Calculated properties

Calculations on Mg3Mn5O4(BO3)4 (space group P1) with HSE06 yield a calculated band gap of 1.95 eV. Calculations on SrCd3O4 (space group Cmmm) with HSE06 yield a calculated band gap of 1.43 eV. Calculations on Cs2Bi2O5 (space group Imma) with HSE06 yield a calculated band gap of 0.00 eV. Calculations on ordered Mg0.5Cd0.25Zn0.25S (space group I-42m) with HSE06 yield a calculated band gap of 3.50 eV. Calculations on Ba5Ga6O14 (space group Cmc21) with r2SCAN yield a calculated band gap of 3.52 eV. With r2SCAN, we obtain for Zr2Ir3Si5 (space group Ibam) a calculated band gap of 0.00 eV. Calculations on GaSiO3 (space group P-31m) with PBEsol yield a calculated band gap of 3.75 eV. Calculations on Al4GeS7 (space group Pmn21) with r2SCAN yield a calculated band gap of 3.03 eV. Calculations on strontium orthogermanate (space group P2_1/c) with DD-RSH-CAM with spin-orbit coupling yield a calculated band gap of 7.42 eV. Calculations on V2WCr3 (space group Cmmm) with r2SCAN yield a calculated band gap of 0.00 eV. Calculations on kesterite CZGS (space group I-4) with HSE06 yield a calculated band gap of 1.91 eV. Experiment gives it a band gap of 2.25 eV (single crystal, spectroscopic ellipsometry at room temperature). Calculations on Ca7Ge3P2 (space group Cmmm) with r2SCAN yield a calculated band gap of 0.00 eV. Calculations on BeCdGe2P4 (space group I-4) with DD-r2SCANH with spin-orbit coupling yield a calculated band gap of 1.71 eV. Calculations on ErCoC (space group P4_2/mmc) with PBEsol (remark: 4f levels left out) yield a calculated band gap of 0.00 eV. With HSE06, we obtain for Sm2PbTe (space group I41/amd) (remark: 4f levels left out) a calculated band gap of 0.00 eV. With r2SCAN, we obtain for Sr3Zn4Al2 (space group C2/m) a calculated band gap of 0.00 eV. With r2SCAN, we obtain for Na2Zn2O3 (space group P43212) a calculated band gap of 1.80 eV. Calculations on Al5O6(BO3) (space group Cmc2_1) with DD-RSH-CAM yield a calculated band gap of 9.43 eV. Calculations on Ag2CdSnTe3S (space group P1) with r2SCAN yield a calculated band gap of 0.45 eV. With r2SCAN, we obtain for IrBi3 (space group Pnma) a calculated band gap of 0.00 eV. With r2SCANh, we obtain for BaZn2O3 (space group Immm) a calculated band gap of 2.98 eV. Calculations on RhSnS (space group P2_1/c) with HSE06 yield a calculated band gap of 0.55 eV. Calculations on scandium zirconate (space group P-1) with DD-RSH-CAM with spin-orbit coupling yield a calculated band gap of 6.95 eV. With HSE06+D3, we obtain for BaWN3 (space group P2_1/c) a calculated band gap of 2.30 eV. Calculations on magnesium orthovanadate (space group C2/m) with HSE06 yield a calculated band gap of 4.65 eV. Experiment gives Mg3V2O8 (Cmce) an optical gap of 3.85 eV (fundamental absorption boundary, optical absorption). Calculations on BiSb3Te6 (space group Pm) with r2SCAN+rVV10 yield a calculated band gap of 0.39 eV. When BiSb3Te6 (alloy, R-3m) is measured, the band gap is 0.17 eV (FTIR absorption edge). With r2SCAN, we obtain for Sr2Au6Zn3 (space group R-3c) a calculated band gap of 0.00 eV. With HSE06, we obtain for V6O11 (space group P-1) a calculated band gap of 0.00 eV. With r2SCAN+rVV10, we obtain for K3Hg4F12 (space group Pm) a calculated band gap of 0.00 eV. With r2SCAN+rVV10, we obtain for Mg3MnTe4 (space group P-4m2) a calculated band gap of 2.59 eV. Calculations on defect chalcopyrite cadmium indium selenide (space group I-4) with r2SCAN+rVV10 yield a calculated band gap of 1.40 eV. Experimentally, CdIn2Se4 (I-4) has a band gap of 1.3 eV (β, indirect, absorption edge). Calculations on Rb2CuTaS4 (space group Fddd) (start: r²SCAN) with GW (G₀W₀@r2SCAN) yield a calculated band gap of 3.77 eV.